First-principles data

[SCAN] cubic Fe4TiMg (space group #216) (remark: doubtful): magnetic moment per atom = 1.27 μ_B/atom
[WC] Ca3AgAl3Sn2 (space group P-62m): formation enthalpy = -0.49 eV atom⁻¹
[r2SCAN] chalcopyrite magnesium germanium phosphide, biaxially strained by +2% in the (100) plane: strain energy = 5.536 meV/atom, average in-plane stress (tensile positive) = 1.970 GPa
[HSE06] triclinic GaSrB2S5O (space group #1): volume per atom = 19.2 Å3/atom
[PBEsol] tetragonal ZnRh4Mg2Si (space group #123): DOS near E_F (about ±0.2 eV) = 0.303 states/eV per atom, G_VRH = 89.97 GPa, Young's modulus E in the Hill approximation = 231.2 GPa, elastic tensor component C11 = 309.0 GPa, elastic tensor component C12 = 110.6 GPa, elastic tensor component C13 = 125.0 GPa
[r2SCAN] monoclinic InTl3K2Cl6 (space group #5), at the lattice parameters of K2Tl3InBr6: calculated energy gap = 3.25 eV
[CHGNet 0.3.0+D3(BJ) (machine-learned potential)] beta-arsenic telluride, uniaxial [0001] strain of -4.5% (remark: without LO-TO splitting): ω_max(Γ) = 186 cm-1 [experiment: unstrained As2Te3 (R-3m): highest zone-centre phonon = 198.3 cm⁻¹ (powder, 295 K, Raman scattering)]
[r2SCAN+SOC] rhombohedral ZrCrCN (space group #160) (remark: not the ground state): DOS near E_F (about ±0.2 eV) = 0.262 states/eV per atom, maximum local spin moment = 2.769 μ_B, maximum absolute site-resolved orbital moment m_orb = 0.017 μ_B
[PBEsol] trigonal ordered In0.5Al0.5Sb (space group #156), biaxially strained by -0.75% in the (0001) plane: frequency of the lowest Γ-point optical mode (negative values denote imaginary frequencies) = 35.49 cm-1, κ_l,avg (300 K) = 11.26 W/(m·K), 300 K lattice thermal conductivity (LTC) transverse to the c axis = 12.03 W/(m·K), c-axis lattice thermal conductivity at 300 K = 9.720 W/(m·K), Tr(κ_L)/3 at 300 K with zero isotopic mass variance = 11.34 W/(m·K)
[PBEsol] tetragonal BiYO2F2 (space group #115): median of the energy distribution of optical transitions = 6.830 eV
[MACE-MPA-0 (machine-learned potential)] Sr2TlTaO6 (space group C2/m): formation enthalpy = -2.59 eV atom⁻¹
[PBEsol+DMFT] FePtCu2 (space group P4mm), on the lattice of FeNiCu2: maximum long-time d-shell magnetic moment in the paramagnetic phase = 2.053 μ_B, maximum equal-time d-shell moment = 2.475 μ_B
[r2SCAN] alpha-Sn (space group Fd-3m), +2.25% shear strain between [110] and [001]: mean nearest-neighbour distance = 2.833 Å, shortest Sn–neighbor distance in the first coordination shell = 2.833 Å, distance from tin to the furthest atom in its first coordination sphere = 2.854 Å
[LDA] rhombohedral BiBaAsB2O7 (space group #146) (remark: doubtful): directional harmonic mean hole mass ⟨1/m_h*⟩⁻¹ = 1.912 m₀
[PBEsol] MgZn2S2Se (space group I-4m2), +0.75% shear strain between [110] and [001] (remark: without LO-TO splitting): ω_max(Γ) = 363 cm-1
[HSE06+BSE] Lu2Si2O7 (space group C2/m), +3% biaxial strain in the (100) plane, other dimensions held: n(589 nm) with excitonic effects = 1.843 [experiment: Lu2Si2O7 (C2/m): refractive index = 1.74 (Ce-doped)]